C<sub>10</sub>H<sub>16</sub>N<sub>2</sub>O<sub>8</sub> [P-1] was studied in r²SCAN+rVV10, where its atomic volume equals 8 Å³ per atom. Experimentally, C10H16N2O8 (P-1) has a volume of 8.77 Å³/atom (293 K, diffraction).

Ba<sub>2</sub>TaS<sub>4</sub> [I4/mmm] was studied in r²SCAN+rVV10, where its atomic volume equals 26 Å³ per atom.

TaW<sub>5</sub>Mo<sub>6</sub> [Immm] was studied in DFT (r2SCAN), where its atomic volume equals 16 Å³ per atom.

Within r²SCAN+rVV10, Ca3BrCl5 [Cmmm] is found to have an atomic volume of 29 Å³ per atom.

Within DFT (r2SCAN), KPbPO<sub>4</sub> [Pnma] is found to have an atomic volume of 15 Å³ per atom.

TlHg2AlCl4 [P1] was studied in r²SCAN+rVV10, where its atomic volume equals 28 Å³ per atom.

CsInH [R-3m] was studied in r²SCAN+rVV10, where its atomic volume equals 30 Å³ per atom.

Within DFT (r2SCAN), Pd4PtCu7 [P-3m1] is found to have an atomic volume of 13 Å³ per atom.

Within DFT (r2SCAN), Ti<sub>12</sub>SnBi<sub>3</sub> [Pmmm] is found to have an atomic volume of 19 Å³ per atom.

NaBaBiHfO6 [F-43m] was studied in DFT (r2SCAN), where its atomic volume equals 14 Å³ per atom.

YbMnGe [Pnma] was studied in DFT (r2SCAN), where its atomic volume equals 20 Å³ per atom. In experiments on it, the volume is 20.85 Å³/atom (diffraction).

Within DFT (r2SCAN), ZrPd2Zn [Pmmn] is found to have an atomic volume of 16 Å³ per atom.